Within r²SCAN, monoclinic ordered Rb0.5Li0.5F (C2/c, #15) is found to have an E_form of -3.0 eV per atom. The hydrogen interstitial in orthorhombic Lu2MgNiCd (Cmcm, #63) was studied in r²SCAN, where its H–host binding energy for a single guest atom equals 1.28 eV, its ΔV on adding one H atom equals 0.1 Å^3 and its M_tot(host cell + one H atom) − M_tot(host cell) equals 1.04 Bohr magnetons. Within HSE06, InAlS3 (Cc) is found to have a computed band-gap energy of 3.4 eV. Within VASP (PBEsol with hybrid band edges), 10^18.35 cm⁻³ As-doped CdTe from growth at 950 °C and anion share 0.3 is found to have a log₁₀(p/cm⁻³) of 17.71, an acceptor ionisation energy of 0.0729 eV, a log10 of the compensating charge density in cm⁻³ of 17.98 and a chemical potential excess over saturation of -0.259 eV. the TiN electrode on a bilayer dielectric of 2.61-nm-thick HfO2 and 0.4-nm-thick SiO2 with 2 nitrogen atom(s) in the oxygen plane and 4 iridium atom(s) in the contact plane was studied in PBEsol interface line-up with HSE06 oxide band edges, where its effective work function equals 4.71 eV. Within VASP (PBEsol with hybrid band edges), GaSb-based alloy (GaAs fraction: 20%, dopant: Zn, doping level: 10^19.7/cm³, growth temp.: 700 °C, anion share: 0.42) (remark: in holes, at the solubility limit) is found to have a base-10 logarithm of the doping limit per cm³ of 20.20. Within r²SCAN, tetragonal U2RhC2 (I4/mmm, #139) is found to have an elongation of the equilibrium crystal habit of 1.19, a flatness of the minimum-surface-energy crystal shape of 1, a largest {hkl} Wulff area fraction of 27 %, a weighted surface energy γ̄ (Wulff shape) of 1.76 J/m2, an E_f of a 5 nm nanoparticle of -0.215 eV per atom and a sphericity (Wulff construction) of 0.94. Within our DFT code (rVV10), MOF-74(Cd) with 3 out of 6 Cd atoms replaced by Zn and H on the aromatic rings is found to have a magnitude of the PH3 adsorption energy of 71.6 kJ/mol, a magnitude of the CO2 adsorption energy of 41.5 kJ/mol, a maximum cavity diameter of 12.1 Å and a PLD of 11 Å. Within the study of a defect in DD-RSH-CAM (on r²SCAN's structures), interstitial H in BeGa2O4 (I-42d) is found to have an E_C − E_D (DD-RSH-CAM) of 0.94 eV, a DD-RSH-CAM acceptor ionisation energy of the defect, measured from the valence band edge of 5.58 eV and a deepest defect level from the nearest band edge (DD-RSH-CAM) of 0.94 eV. Within r²SCAN+rVV10, ThRhSb (F-43m) is found to have an E_form of -1.2 eV per atom. Within PBE, L10 titanium aluminide(101) is found to have a work function of 4.3 eV. Measurements on SbOCl (P21/c) find a density of 4.31 g/cm³. Within r²SCAN+D4, tetragonal antimony oxychloride (P4/nmm, #129) is found to have a calculated density of 5.37 g cm⁻³ and an E_compound − E_competing phases of 44 meV per atom. Within r²SCAN+rVV10, CsNaBC3 (R-3m) is found to have a calculated density of 1.78 g cm⁻³, an atomisation energy per atom of 5.19 eV per atom and a total DOS at the Fermi energy of 0.47 per eV per atom. Within PBE, the (001) surface of SrNi2Ge2 (I4/mmm) (no spin) is found to have a specific surface energy of 0.9 J/m2. Within VASP (PBEsol), a sample of GaSb grown at 700 °C (anion share 0.05) with 10^16.5 Mg and 10^15 O dopant atoms per cubic centimeter (remark: an upper limit) is found to have a solid solubility as log10(atoms/cm³) of 10.00. As measured, YbPd (Pm-3m) has a formation enthalpy of -132 kJ/mol (Knudsen effusion mass loss and mass spectrometry). Within r²SCAN+rVV10, CsCl-type YbPd is found to have an E_form of -0.8 eV per atom.